DFT results

orthorhombic Rb$_{2}$Sn$_{2}$Cl$_{3}$I$_{3}$ (space group Pmmm), at 0.5 GPa; DFT-PBEsol; mean atomic volume: 39 Å3/atom
trigonal HfZrS$_{3}$Se (space group P3m1), +1% uniaxial strain along [0001]; PBE+D3(BJ); mean atomic volume: 23 Å3/atom
hexagonal GeSiC$_{2}$ (space group P$\bar{6}$m2); rev-vdW-DF2; mean atomic volume: 15 Å3/atom
orthorhombic Sn$_{4}$SiC$_{3}$ (space group Pmm2), at 1 GPa; rVV10; mean atomic volume: 19 Å3/atom
trigonal WSSe (space group P$\bar{3}$m1); DFT (LDA); mean atomic volume: 18 Å3/atom
rock-salt muriate of potash (space group Fm$\bar{3}$m), at 2 GPa; optB88-vdW; mean atomic volume: 28 Å3/atom [experimental value: KCl (Fm-3m) at ambient pressure: volume 31.08 Å³/atom (298 K, diffraction)]
tetragonal tin(IV) oxide (space group P4$_{2}$/nmc); SevenNet-0 (machine-learned potential); mean atomic volume: 12 Å3/atom [experimental value: SnO2 (P42/mnm): volume 11.92 Å³/atom (diffraction)]
rhombohedral In$_{2}$NP (space group R3m); DFT (LDA); mean atomic volume: 20 Å3/atom
EuPdRuAs2 (space group P4/nmm); MACE-MPA-0 (machine-learned potential); mean atomic volume: 19 Å3/atom
monoclinic CrCoSn$_{2}$ (space group P2/m); DFT-PBEsol; mean atomic volume: 18 Å3/atom
SrHfO3 (space group R3m), at 10 GPa; SevenNet-l3i5 (machine-learned potential); mean atomic volume: 13 Å3/atom
rhombohedral Al$_{4}$TeSe$_{2}$S (space group R3m); PBE+D3(BJ); mean atomic volume: 25 Å3/atom
monoclinic Ga$_{4}$PAsSb$_{2}$ (space group Pm); DFT-r2SCAN; mean atomic volume: 25 Å3/atom
Tl3NiF6 (space group Fm-3m); PBE+U; mean atomic volume: 17 Å3/atom
tetragonal Cd$_{8}$SnSiGe$_{2}$ (space group I4/mmm); DFT-r2SCAN; mean atomic volume: 24 Å3/atom
rock-salt SnP (space group Fm-3m); PET-OMat-S (machine-learned potential); mean atomic volume: 22 Å3/atom
orthorhombic Co$_{7}$Ni (space group Pmm2), +0.75% biaxial strain in the (001) plane; DFT-PBEsol; mean atomic volume: 10 Å3/atom
rhombohedral digallium trisulfide (space group R$\bar{3}$c); CHGNet 0.3.0 (machine-learned potential); mean atomic volume: 19 Å3/atom [experimental value: Ga2S3 (Cc): volume 21.34 Å³/atom (294 K, diffraction)]
cubic titanium(IV) oxide (space group Fd$\bar{3}$m), at 1.5 GPa; MACE-MPA-0 (machine-learned potential); mean atomic volume: 24 Å3/atom [experimental value: TiO2 (P42/mnm) at ambient pressure: volume 10.41 Å³/atom (diffraction)]
SrRuO3 (space group I4/mcm), +2% biaxial strain in the (001) plane; MACE-MPA-0 (machine-learned potential); mean atomic volume: 13 Å3/atom [experimental value: unstrained SrRuO3 (Pnma): volume 12.08 Å³/atom (diffraction)]
cubic Cs$_{2}$CuAlCl$_{6}$ (space group Fm$\bar{3}$m); DFT-PBE; mean atomic volume: 26 Å3/atom
monoclinic SnGeTe$_{2}$ (space group Cm), +2.25% biaxial strain in the (001) plane; PET-OMat-S (machine-learned potential); mean atomic volume: 32 Å3/atom
Sr2PbTiO6 (space group P4/mmm); PW91; mean atomic volume: 14 Å3/atom
hexagonal NaBa$_{3}$N (space group P6$_{3}$/mmc), -2% biaxial strain in the (10-10) plane; DFT-PBEsol; mean atomic volume: 40 Å3/atom
rhombohedral SrSc$_{2}$NbO$_{6}$ (space group R32), at 6 GPa; DFT-PBEsol; mean atomic volume: 12 Å3/atom
CuAu-ordered Ga$_{2}$PAs (space group P$\bar{4}$m2); GFN1-xTB (tight binding); mean atomic volume: 23 Å3/atom
trigonal Pb$_{2}$Ge$_{5}$Si$_{5}$ (space group P3m1), +1.6% biaxial strain in the (0001) plane; DFT-PBEsol; mean atomic volume: 25 Å3/atom
orthorhombic bismuth antimonate (space group Cmmm), at 4 GPa; DFT-PBEsol; mean atomic volume: 14 Å3/atom [experimental value: BiSbO4 (C2/c) at ambient pressure: volume 12.86 Å³/atom (293 K, diffraction)]
trigonal InGa$_{2}$P$_{3}$ (space group P3m1); DFT-PBEsol; mean atomic volume: 22 Å3/atom
alpha-PbO2-type GeO2 (space group Pbcn); rigid-ion Morse (force field); mean atomic volume: 9 Å3/atom [experimental value: GeO2 (P42/mnm): volume 9.26 Å³/atom (diffraction)]
rhombohedral Mo$_{6}$SnS$_{8}$ (space group R$\bar{3}$), -0.8% uniaxial strain along [0001]; GFN1-xTB (tight binding); mean atomic volume: 19 Å3/atom [experimental value: unstrained Mo6SnS8 (R-3): volume 18.43 Å³/atom (diffraction)]
cubic MgZn (space group Pm$\bar{3}$m), at 2.5 GPa; DFT (LDA); mean atomic volume: 16 Å3/atom